Crystal, Space group, Case, Functional, Remark, Result, observed
CdMnTe2, Pmn21, -, LDA, not the ground state, volume 31.5 Å³/atom, -
hexagonal GeSb₄Te₇, "P3̄m1, #164", "+1% biaxial strain in the (0001) plane, other dimensions held", HSE06@PBE, "doubtful: the step to a band edge, which was taken from another method's bands, may not hold here", calculated band gap 0.28 eV, "GeSb4Te7 (amorphous): optical gap = 0.5 eV (film, optical transmission)"
rocksalt HfN, -, -, BLYP, -, density of states within about 0.2 eV of the Fermi level 0.330 states/eV per atom; mean Fermi velocity 10.21 10⁵ m/s, -
Cu₅Co₃, "P6̄m2, #187", -, PBEsol, -, magnetic moment 0.60 μB/atom, -
Hf₂PtNiGe₂, "P4̄m2, #115", +1% biaxial strain in the (001) plane, PBE, -, lattice constant a 4.281 Å; lattice constant c 6.020 Å; density 11.38 g/cm³; mean distance to the nearest neighbour 2.587 Å; shortest distance from Pt to its first shell of neighbours 2.649 Å; longest distance from Pt to its first shell of neighbours 2.667 Å, -
SnO, "Pmn2₁, #31", +5.4% shear strain between [001] and [100], PBE+D3, doubtful: it relaxed to a cell whose proportions differ from the given one's by over 8%, energy relative to the unstrained cell 4.200 meV/atom; shear stress 1.230 GPa, -
fcc Fe, "Fm3̄m, #225", -, SevenNet-l3i5 (machine-learned potential), not the ground state, volume 10.7 Å³/atom, volume = 11.89 Å³/atom (diffraction)
NaLi₇O₄, "P4̄3m, #215", +1.5% shear strain between [110] and [001], PET-OMat-S (machine-learned potential), -, energy relative to the unstrained cell 0.121 meV/atom; shear stress 0.295 GPa, -
MgS, "P6₃mc, #186", -, PBE0@PBE, -, calculated smallest direct gap 5.195 eV, -
spinel ZnIn₂O₄, -, -, LDA, -, density 6.897 g/cm³; mean distance to the nearest neighbour 2.044 Å; lattice constant a 8.843 Å; mean distance from the In site to its 6 nearest neighbours 2.165 Å, -
Ge₅SiN₈, "I4̄, #82", -, PBE, doubtful: it includes the strain energy of another functional's geometry, formation energy -0.15 eV/atom, -
GaLu3O6, Cm, -, PBE, -, mean distance from the Lu site to its first shell of neighbours 2.202 Å, -